Computed values

LaVO3 (space group Pnma); r2SCAN+rVV10; volume 11.9 Å³ per atom; vs expt.: volume 12.08 Å³/atom (diffraction)
Os2MgO6 (space group P21/c, #14); r²SCAN; magnetic moment 0.00 μB per atom
GaBiO3 (space group R3c, #161); r²SCAN; volume 12.2 Å³ per atom
SmLiB4O8 (space group P21212, #18); r2SCAN+rVV10; shear modulus 43 GPa; Young's modulus 108 GPa
K4Te2CO3 (space group P-3m1, #164); DD-r2SCANH with spin-orbit coupling; calculated band gap 2.85 eV
ordered Na2.5Li0.5As (space group P-6m2, #187); GGA-PBE; formation energy -0.46 eV per atom
Fe2MnN (space group C2221, #20); r²SCAN; volume 10.9 Å³ per atom
PdNa2H2 (space group I4/mmm, #139); r2SCANh; formation energy -0.35 eV per atom
Tl4Ca3F12 (space group R-3m); r²SCAN; formation energy -3.00 eV per atom
barium zincate (BaZnO2) (space group Pnma, #62); r2SCANh; volume 15.8 Å³ per atom; vs expt.: BaZnO2 (P3121): volume 16.84 Å³/atom (diffraction)
AuCs5Se3 (space group Cccm, #66); r2SCAN+rVV10; formation energy -1.09 eV per atom
Mo2MnO7 (space group R-3, #148); r²SCAN; magnetic moment 0.00 μB per atom
ReOs (space group Pmma), no spin; r²SCAN; volume 14.3 Å³ per atom
La3RbO4F2 (space group P-3m1, #164); HSE; calculated least direct gap 5.06 eV
lithium potassium sulfate (KLiSO4) (space group P31c, #159); r²SCAN; formation energy -2.05 eV per atom
Ni2LaCaC4 (space group Amm2, #38); r²SCAN; shear modulus 82 GPa; Young's modulus 203 GPa